Simulation summary

PBEsol gives F5SrY (P4/mmm, No. 123) a static dielectric constant of 17.1.
SevenNet-0 (machine-learned potential) gives Se8SiV4 (F-43m, No. 216) a volume of 20.4 Å³ per atom.
PET-MAD-S 1.6 (machine-learned potential) predicts that Lu6Te2S (C2/m) has a bulk modulus of 61 GPa.
r²SCAN gives HfLu5N6 (C2/m, No. 12) a calculated band gap of 0.00 eV.
When unstrained CsPbBr3 (Pnma) is measured, the hole mass is 0.26 m_e (angle-resolved photoelectron spectroscopy). r²SCAN gives cubic caesium lead bromide (under uniaxial strain of +1% in the [110] direction) a hole mass (harmonic mean over directions) of 0.179 m_e, an energy relative to the unstrained cell of 0.188 meV/atom and a uniaxial stress, positive in tension of 0.163 GPa.
MS2 gives Al4CN2O (I-42m, No. 121) a volume of 10.9 Å³ per atom.
MACE-MPA-0 (machine-learned potential) gives Al4BN4As (R3m) a shear modulus (Hill average) of 29.93 GPa, a Young's modulus (Hill average) of 83.50 GPa, an elastic constant C11 of 263.7 GPa, an elastic constant C12 of 141.0 GPa, an elastic constant C13 of 32.15 GPa and an elastic constant C33 of 268.8 GPa.
SevenNet-l3i5 (machine-learned potential) predicts that GaMn6Pb5Zr (P-6m2, No. 187) (remark: not the ground state) has a shear modulus (Hill average) of 34.12 GPa, a Young's modulus (Hill average) of 87.52 GPa, an elastic constant C11 of 122.7 GPa, an elastic constant C12 of 47.32 GPa, an elastic constant C13 of 27.59 GPa and an elastic constant C33 of 153.8 GPa.